Compound  Symmetry  System  Method  Remark  Result  experiment
ZnAl2O4 spinel  -  Te-on-Zn substitution (Te(Zn)), 1 out of 8  DD-RSH-CAM  -  theoretical widest gap near the Fermi level 4.460 eV; theoretical gap between filled and empty levels 4.460 eV  -
NaAsS2  Cc  Cl-on-S substitution (Cl(S)) (4-fold site), 1 out of 16  DFT-HSE06  doubtful  theoretical widest gap near the Fermi level 1.037 eV  undoped NaAsS2 (P21/c): band gap = 2.23 eV
In4GaP5  I-4  neutral H interstitial, 30-atom cell  DFT-HSE06  -  theoretical widest gap near the Fermi level 1.489 eV; theoretical gap between filled and empty levels 0.000 eV  undoped Ga0.2In0.8P (alloy, F-43m): band gap = 1.54 eV (single crystal, 300 K, direct, absorption)
Sn2Ge11Si3  Pm  C-on-Ge substitution (C(Ge)) (site 7 of 11), 1 out of 22  r²SCANh  -  theoretical widest gap near the Fermi level 0.341 eV; theoretical gap between filled and empty levels 0.341 eV  -
KH4F5  I41/a  Na-on-K substitution (Na(K)), 1 out of 4  HLE16  -  theoretical widest gap near the Fermi level 10.25 eV; theoretical gap between filled and empty levels 10.25 eV  -
Cd5ZnS2Se4  Cm  neutral missing Cd atom (v(Cd)) (site 3 of 5), 36 atoms per supercell  DFT-HSE06  doubtful: the run may have ended in a false, metastable or unconverged electronic or spin state  theoretical widest gap near the Fermi level 1.834 eV; theoretical gap between filled and empty levels 0.000 eV  -
Cd2GeAs4  Pnma  Pb-on-Cd substitution (Pb(Cd)), 1 out of 8  r²SCANh  -  theoretical widest gap near the Fermi level 0.532 eV; theoretical gap between filled and empty levels 0.532 eV  -
isokite (CaMgPO4F)  -  neutral missing Ca atom (v(Ca)), 32 atoms per supercell  mBJ  -  theoretical widest gap near the Fermi level 6.952 eV; theoretical gap between filled and empty levels 0.444 eV  -
KTaO3  C2/m  neutral missing O atom (v(O)) (site 2 of 3), 30 atoms per supercell  DFT-PBEsol  -  theoretical widest gap near the Fermi level 2.681 eV; theoretical gap between filled and empty levels 0.404 eV  undoped KTaO3 (Pm-3m): band gap = 3.6 eV (powder, diffuse reflectance absorption spectroscopy)
Mg3Zn3S2Te4  P1  Cu-on-Mg substitution (Cu(Mg)) (next to 2 S and 2 Te), 1 out of 9  AM05  -  theoretical widest gap near the Fermi level 1.335 eV; theoretical gap between filled and empty levels 0.016 eV  -
BiSeBr  -  sheet  DFT-HSE06  -  theoretical widest gap near the Fermi level 2.208 eV; theoretical gap between filled and empty levels 2.208 eV  -
PtOF2  -  Se-on-F substitution (Se(F)) (2-fold site) in a sheet, 1 out of 16  DFT-HSE06  -  theoretical widest gap near the Fermi level 1.728 eV; theoretical gap between filled and empty levels 1.728 eV; net spin moment of the cell 1 μB; largest spin moment on one atom 0.574 μB  -
Fr3IrF6  Fm-3m  neutral native Ir interstitial (Ir(i)), 30 atoms per supercell  DFT-r2SCAN  -  theoretical widest gap near the Fermi level 0.981 eV; theoretical gap between filled and empty levels 0.665 eV  -
Hf3SnO8  C2/m  neutral missing Hf atom (v(Hf)) (site 1 of 2), 36 atoms per supercell  r²SCAN+rVV10  -  theoretical widest gap near the Fermi level 2.751 eV; theoretical gap between filled and empty levels 0.485 eV  -
Zn3SSeTe  Pm  Bi-on-Te substitution (Bi(Te)) (site 1 of 2), 1 out of 4  DFT-HSE06  -  theoretical widest gap near the Fermi level 0.631 eV; theoretical gap between filled and empty levels 0.000 eV  -
Ca3Co2O6  R-3c  Mn-on-Co substitution (Mn(Co)) (site 1 of 2), 1 out of 8  DFT-r2SCAN  doubtful: the cells may differ in a second way, such as a distortion that only some of them made, so their differences needn't come from the stated change  theoretical widest gap near the Fermi level 0.589 eV; theoretical gap between filled and empty levels 0.139 eV  Ca3Co2O6 (R-3c): band gap = 1.35 eV (film, UV-visible absorption)